DFT results

Within GGA-PBEsol, zinc-blende BP (F-43m) (-4.5% biaxial strain in the (111) plane, other dimensions held) is found to have a theoretical smallest valence-to-conduction band gap at the same k-point of 2.730 eV. In experiments on BP (F-43m), the smallest direct gap is 4.25 eV (film, photo- and electroreflectance).

fluorite-type lutetium dihydride was studied in GGA-PBEsol (remark: without LO-TO splitting), where its highest Γ-point phonon frequency equals 1206 1/cm. In experiments on it, the highest zone-centre phonon is 1200 cm⁻¹ (powder, Raman spectroscopy).

half-Heusler NiSbY (at p = 3 GPa) was studied in GGA-PBEsol, where its mean atomic volume equals 20 Å³/atom. Measurements on NiSbY (F-43m) at ambient pressure find a volume of 20.96 Å³/atom (diffraction).

Within GGA-PBEsol, griceite (lithium fluoride) (at p = 6 GPa) is found to have a cell parameter a of 3.906 angstrom, a mass per unit volume of 2.892 g cm⁻³, a mean nearest-neighbour (NN) spacing of 1.953 angstrom, a distance from lithium to the closest atom in its first coordination shell of 1.953 angstrom, a longest Li bond length in the first coordination shell of 1.953 angstrom and a volumetric strain of -6.801 %. As measured, LiF (Fm-3m) at ambient pressure has a = 4.017 Å and a density of 2.64 g/cm³ (single crystal, 295.4 K).

Within HSE06@PBE, Be2MgN2 (P-3m1, #164) (at p = 4.5 GPa) is found to have a theoretical energy gap of 5.5 eV.

InN2Y (P3m1, #156) was studied in r2SCAN meta-GGA (remark: doubtful), where its harmonic mean of the directional hole effective masses equals 1.681 m_0.

Within PBE0, AsPtY (F-43m, #216) (keeping the YPtSb lattice) (remark: doubtful: the run may have ended in a false, metastable or unconverged electronic or spin state) is found to have a theoretical energy gap of 0.5 eV.

hieratite (potassium silicofluoride) was studied in GGA-PBEsol, where its cell parameter a equals 8.072 angstrom, its mass per unit volume equals 2.782 g cm⁻³, its mean nearest-neighbour (NN) spacing equals 1.964 angstrom, its distance from potassium to the closest atom in its first coordination shell equals 2.871 angstrom and its longest K bond length in the first coordination shell equals 2.871 angstrom. In experiments on it, a = 8.134 Å and the density is 2.665 g/cm³ (hieratite).